Crystal; Symmetry; System; Functional; Calculated bandgap energy [eV]; experiment
trigonal VSn₄S₉Se; P3m1; -1.2% (0001) biaxial strain; PBE+D3(BJ); 0.0; -
monoclinic Sr₂MgB₂S₆; C2/m; -; HSE06+D3(BJ); 2.6; -
hexagonal SnSSe; P6₃mc; -1.5% (0001) biaxial strain; r2SCAN+D3(BJ); 0.8; SnSSe (alloy, P-3m1): band gap = 1.59 eV (nanostructure, diffuse reflectance)
hexagonal rhenium diboride; -; pressure: 2 GPa; LAK; 0.0; -
trigonal Pb₂Bi₂Se₅; P3̄m1; -2% (0001) biaxial strain; rev-vdW-DF2; 0.5; -
rhombohedral barium stannate (BaSnO₃); R32; -; HSE06@PBE; 2.5; BaSnO3 (perovskite, Pm-3m): band gap = 3.1 eV
Nb₂CO₂; -; nanosheet, -1% equibiaxial in-plane strain; PBE; 0.0; -
trigonal Ga₅AlAs₆; P3m1; +1.6% uniaxial strain parallel to [11̄00]; GLLB-SC; 0.6; -
Mo₂SeS₃; -; nanosheet; HSE03; 2.2; -
trigonal Mg₂ZnO₃; P3̄m1; -; PBEsol; 3.1; -
rhombohedral K₂Li₂AsBr; R3m; pressure: 2 GPa; r2SCAN; 0.7; -
trigonal BeMg₃O₄; P3m1; -; HSE06@PBE; 5.7; -
rhombohedral Al₄Ge; R3̄m; -; LDA; 0.3; -
MoSeTe; P-6m2; -; HSE06; 0.7; -
Hf2ZrGeO8; P2/m; -0.5% biaxial strain in the (001) plane; PBEsol; 2.6; -
tetragonal HfZr₂TiO₈; P4̄m2; -; HSE06; 3.8; -